SiGe in Pmm2 by DFT-r2SCAN (remark: without LO-TO splitting) → highest Γ-point phonon frequency 479 cm-1; vs experimental value: Si0.5Ge0.5 (diamond-type random alloy, Fd-3m): highest zone-centre phonon = 490 cm⁻¹ (film, 300 K, Raman scattering)
tetragonal Pb2HfSnO6 in P4mm by RPBE → computed direct band gap 2.592 eV
molybdite (molybdic anhydride) by rev-vdW-DF2 → volume per atom 12.8 A^3/atom; vs experimental value: volume = 12.69 Å³/atom (diffraction)
Pb3HgTaP4 in P-43m, at 8 GPa by DFT-PBEsol → electronic density of states near the Fermi level (within about 0.2 eV) 0.421 states/eV per atom
rhombohedral Na2BiSbO6 in R3, +0.5% biaxial strain in the (0001) plane by DFT-PBE → computed direct band gap 1.554 eV
monoclinic Ge3Si3N8 in Pm, +1.2% biaxial strain in the (100) plane by PBE+D3(BJ) → average electron effective mass 0.38 m_e
tetragonal Mn6AlGaC2 in P4/mmm, on the lattice of Mn6InGaC2 by WC → magnetic moment 0.97 μB/atom
orthorhombic Mg3Zr3Tl2 in Amm2 by MACE-MPA-0 (machine-learned potential) → volume per atom 22.6 A^3/atom
trigonal In3GaSe4 in P3m1, +2% biaxial strain in the (0001) plane, other dimensions held by PBE+D3(BJ) → mean nearest-neighbour (NN) spacing 2.637 angstrom, shortest Ga–X distance (X in the first shell) 2.566 angstrom, longest Ga–X distance (X = first-shell neighbor) 2.639 angstrom
Hf3TiO8 in P4/mmm by DFT-r2SCAN → heat of formation -3.53 eV per atom
NaZnAs in P4/nmm, +1.5% biaxial strain in the (001) plane by DFT (LDA) → E(ε) − E(0) 3.130 meV per atom, average in-plane normal stress (+ tensile, − compressive) 1.703 GPa
cubic TiGe2TaO6 in Fm-3m, at 4 GPa by DFT-PBEsol → electronic density of states near the Fermi level (within about 0.2 eV) 0.420 states/eV per atom
monoclinic TiMoAl6 in C2/m by PET-OMat-S (machine-learned potential) → volume per atom 15.4 A^3/atom
hexagonal boron nitride in P-6m2 by rev-vdW-DF2 → modulus of rigidity (Hill average) 96.29 GPa, aggregate Young's modulus Y (VRH) 235.0 GPa, E − E(R3m) 0.07 meV per atom; vs experimental value: BN (cubic, F-43m): shear modulus = 405 GPa (polycrystal, 298 K); BN (phase not stated): Young's modulus = 83 GPa (ceramic, hot pressed, about 5% porosity)
HfZrTi2Si8 in Cm, at 4 GPa by DFT-PBE → longest Zr–X distance (X = first-shell neighbor) 2.983 angstrom, relative volume change -2.916 %
tetragonal Sr2TiNbO6 in P4/mmm, +3% biaxial strain in the (001) plane, other dimensions held by MACE-MPA-0 (machine-learned potential) → E(ε) − E(0) 26.44 meV per atom, average in-plane normal stress (+ tensile, − compressive) 10.03 GPa